Calculated properties

compound	symmetry	system	method	remark	result	lab value
CdZn₃SeTe₃	R3m, rhombohedral	-	HSE06	-	computed band gap 1.81 eV	-
intermetallic Co₂Ir	P-6m2, hexagonal	-	GGA-PBEsol	not the ground state	mean atomic volume 11.9 Å³ per atom	-
TaMo3Se7Te	P3m1	at 4.5 GPa	rVV10	without LO-TO splitting	ω_max(Γ) 328 cm^-1	-
sodium silver antimonide (Na₃Ag₃Sb₂)	R-3m, rhombohedral	+2% uniaxial deformation along [0001], cell otherwise fixed	r²SCAN	-	computed smallest direct gap 0.894 eV	-
rhodium gallium sulfide (RhGaS)	Pmn2₁, orthorhombic	-1% uniaxial deformation along [010]	HSE06	-	mean atomic volume 16.0 Å³ per atom	-
intermetallic AuAg₄In	P3m1, trigonal	-	GGA-PBEsol	-	lowest q = 0 optical phonon frequency ν_opt (minus sign if imaginary) 35.79 cm^-1; ρab (phonon-limited, 300 K) 5.268 μΩ-cm; phonon contribution to the c-axis resistivity at room temperature 5.450 μΩ-cm; total EPC strength λ 0.249; mean free path of electrons at room temperature 21.10 nm	-
lead magnesium tin selenide (Pb₂MgSnSe₄)	P2/m, monoclinic	+2.25% uniaxial deformation along [010], cell otherwise fixed	GGA-PBEsol	-	computed band gap 0.00 eV	-
SnPbGe₂Te₆	P312, trigonal	biaxial ε∥ = +0.5%, (0001) plane	LDA	-	mean atomic volume 30.5 Å³ per atom	-
B2 cobalt monosilicide	-	-2.25% (001) biaxial strain, out-of-plane dimension fixed	PET-OMat-S (machine-learned potential)	-	lowest q = 0 optical phonon frequency ν_opt (minus sign if imaginary) 296.9 cm^-1	-
cesium rubidium chloride (CsRb₂Cl₃)	P-3m1, trigonal	-	LDA	-	me* 0.39 m0	-
cesium gallium cadmium bromide (CsGaCdBr₆)	P312, trigonal	-	GGA-PBEsol	-	static k value 7.9	-
Zr3Ga	Pm-3m	-	HISS	-	computed band gap 0.00 eV	-
SnSe (stannous selenide)	P2₁/m, monoclinic	under 1.5 GPa	GGA-PBEsol	-	unit cell dimension a 5.786 Å; unit cell dimension b 4.076 Å; c-axis lattice parameter 9.473 Å; density 5.957 g/cc; nearest-neighbor distance averaged over all atoms 2.779 Å; d_avg (Sn site to first-shell neighbours) 2.893 Å	SnSe (Pnma) at ambient pressure: density 6.13 g/cm³
intermetallic TaCuAg	P4/nmm, tetragonal	-	r²SCAN	-	ρ0 × λ (∥ c) 22.76 10⁻¹⁶ Ω m²	-
ScGa2Al2N5	R3m	-	r²SCAN	-	directionally averaged hole effective mass (harmonic mean) 0.700 m0	-
thallium cobalt fluoride (TlCoF₆)	R-3, rhombohedral	-	r²SCAN	-	formation enthalpy -2.03 eV atom⁻¹	-
indium aluminum telluride (InAl₃Te₄)	P6₃mc, hexagonal	-	HSE06+D3(BJ)	-	formation enthalpy -0.38 eV atom⁻¹	-
β-manganese monoboride	-	biaxial ε∥ = -2%, (100) plane	r²SCAN	-	mean atomic volume 8.1 Å³ per atom	unstrained MnB (Pnma): volume 8.58 Å³/atom (diffraction)
intermetallic NbTa₂Mo₃	Amm2, orthorhombic	fixed NbW₂Mo₃ cell	GGA-PBEsol	-	intrinsic resistivity at 300 K 5.1 μΩ-cm	-
intermetallic LiZrRhSn	F-43m, cubic	-	LDA	-	Poisson's ratio from the Hill-averaged bulk and shear moduli 0.281; longitudinal sound velocity vl (polycrystalline) 5.473 km s⁻¹; transverse elastic wave velocity in the polycrystal 3.023 km s⁻¹; Debye temperature ΘD from the average sound velocity 397.5 K	-
In₂Al₃GaAs₄P₂	Cm, monoclinic	under 4 GPa	evGW@r²SCAN	-	computed smallest direct gap 1.622 eV	-
strontium hafnium phosphide (SrHfP₂)	R-3m, rhombohedral	-	PET-MAD-S 1.6 (machine-learned potential)	-	formation enthalpy -1.42 eV atom⁻¹	-
CdZn4Se4Te	Imm2	at 1 GPa	MACE-MPA-0+D3(BJ) (machine-learned potential)	-	lowest q = 0 optical phonon frequency ν_opt (minus sign if imaginary) 21.14 cm^-1	-
intermetallic BaCaSn	P4/nmm, tetragonal	-	GGA-PBEsol	-	formation enthalpy -0.71 eV atom⁻¹	-
YCuOS	R-3m	-	HSE06	without LO-TO splitting	ω_max(Γ) 474 cm^-1	-
tantalum vanadium silicide (TaV₂Si₆)	C222, orthorhombic	-	GGA-PBEsol	-	Debye temperature ΘD from the average sound velocity 680.4 K	-
ZrGeO₄ (zirconium orthogermanate)	I4₁md, tetragonal	-	MACE-MPA-0 (machine-learned potential)	-	isotropic shear modulus μ (Hill approximation) 82.54 GPa; Hill-averaged Young's modulus 214.6 GPa; C11 331.7 GPa; C12 32.89 GPa; C13 132.8 GPa; C33 392.5 GPa	-
Cd₂Mg₃S₂Te₃	R3m, rhombohedral	biaxial ε∥ = -1%, (0001) plane	HSE06	-	unit cell dimension a 4.337 Å; c-axis lattice parameter 54.59 Å; density 4.172 g/cc; nearest-neighbor distance averaged over all atoms 2.646 Å; shortest Te–neighbor distance in the first coordination shell 2.731 Å; maximum distance from Te to its first-shell neighbors 2.792 Å	-
lanthanum silver silicide (LaAg₂Si₂)	Fmmm, orthorhombic	-	PET-OMat-S (machine-learned potential)	-	mean atomic volume 19.9 Å³ per atom	LaAg2Si2 (I4/mmm): volume 19.63 Å³/atom (diffraction)
zirconium iron oxide (ZrFe₅O₃)	P31m, trigonal	-	GGA-PBEsol	-	mean density of states in a window of roughly ±0.2 eV centred on EF 0.823 states/eV per atom; spin polarization P close to the Fermi level -77.43 %; largest on-site spin moment 2.846 Bohr magnetons	-
strontium calcium ruthenium oxide (Sr₂CaRuO₆)	I4/m, tetragonal	-	PBEsol+SOC	-	mean density of states in a window of roughly ±0.2 eV centred on EF 0.416 states/eV per atom; largest on-site spin moment 1.226 Bohr magnetons; max. abs. orbital moment on a single atom 0.045 Bohr magnetons	-
SrMg4S5	C2/m	-	mTASK	-	computed band gap 4.98 eV	-